Simulation summary

formula  space group  case  method  remark  workfunction [eV]  measured
LiZn  Pm-3m  (110) surface, 10.7 Å film  MS2  -  3.60  -
SnSeTe(11-20) surface  P3m1, trigonal  10.3-Å-thick slab  r2SCAN  -  4.92  -
Ti2MoAl(110) surface  Fm-3m, cubic  4.4-Å-thick slab  PBE  -  4.24  -
PtCrSb2  -  slab model of the (10-10) surface, ~7 Å thick, outermost Sb replaced by As  LDA  -  5.00  -
HfNbC2(010) surface  Pmmn, orthorhombic  6.9-Å-thick slab  WC  -  3.66  -
RhCo  -  (001) film, about 8 Å thick ({10-11} on the underlying hexagonal axes), with Ru for the outermost Co  PBEsol  -  5.21  -
Hf3Ge2(100) surface  P4/mbm, tetragonal  10.6-Å-thick slab  r2SCAN  -  3.87  -
ZrNbSi2(11-20) surface  R-3m, rhombohedral  5.6-Å-thick slab  PBE  -  4.21  -
NbMoAs2(010) surface  P21/m, monoclinic  5.2-Å-thick slab  LDA  -  4.71  -
RuNbO4(100) surface  Cmmm, orthorhombic  9.7-Å-thick slab  PBEsol  -  4.77  -
W2Mo5  -  (001) film, about 10 Å thick ({411} on the underlying cubic axes)  optB88-vdW  -  4.13  -
Zr2Au(100) surface  I4/mmm, tetragonal  9.9-Å-thick slab  PBE  -  3.44  -
BiSbSe3  -  substitutional Ti impurity at the Bi site in a sheet, 1 in every 4 substituted  PBEsol  doubtful  4.40  -
TiGeSi  -  slab model of the (010) surface, thickness ≈ 8 Å, indices referred to the ordered cell, Sn substituted for the outermost Ge  PW91  -  4.23  -
Ag(111) surface  -  7.2-Å-thick slab  RPBE  -  4.25  work function = 4.48 eV ((111) face)
ZrWC2(11-20) surface  P-6m2, hexagonal  4.6-Å-thick slab  r2SCAN+SOC  -  3.86  -
NiAl  R-3m  (11-20) surface, 4.1 Å film  PBE  -  4.34  NiAl (Pm-3m): work function = 4.8 eV (single crystal, (110) face)
GeSb2Te4  -  Br substituting for Te (3-fold site) in a sheet, 6.25% Br  PBEsol  doubtful  3.97  -
1T-TiSe2  -  2D sheet, thickness 1 layer  optB88-vdW  -  5.48  -
ordered Zr0.5Ti0.5SnSe4  P2/m, monoclinic  2D sheet, thickness 1 layer  PBE+D3(BJ)  -  5.66  -
Hf3C2N  C2/m  (100) surface, 20.5 Å film  r2SCAN+rVV10  -  2.97  -
Bi-I(11-20) surface  -  9.2-Å-thick slab  optB88-vdW  -  4.08  Bi (α-As type, R-3m): work function = 4.3 eV
VCl3  R-3, rhombohedral  2D sheet, thickness 1 layer  PBE+D3(BJ)  -  5.84  -
ordered Hf0.5Ti0.5SSe  P2/m, monoclinic  2D sheet, N = 2 layers  PBE+D3(BJ)  -  5.46  -
LaMn2Ge2(101) surface  I4/mmm, tetragonal  7.5-Å-thick slab  PBE  -  4.15  -
CaSi  -  slab model of the (001) surface, with a thickness of about 10 Å  PBE  -  3.40  -
Ba2AgAuBi2(11-20) surface  P-6m2, hexagonal  7.5-Å-thick slab  PBE  -  3.56  -
FeCo4(001) surface  Immm, orthorhombic  6.3-Å-thick slab  vdW-DF-cx  -  4.13  -
NbWS4  Cm, monoclinic  2D sheet, N = 2 layers  rev-vdW-DF2  -  6.11  -
LaRh2As2(100) surface  P4/nmm, tetragonal  4.3-Å-thick slab  r2SCAN  -  4.03  -
ordered NiGe0.5Si0.5(100) surface  Pmn21, orthorhombic  5.1-Å-thick slab  AM05  -  4.28  -
LaAu(110) surface  Pm-3m, cubic  10.5-Å-thick slab  PBE  -  2.15  -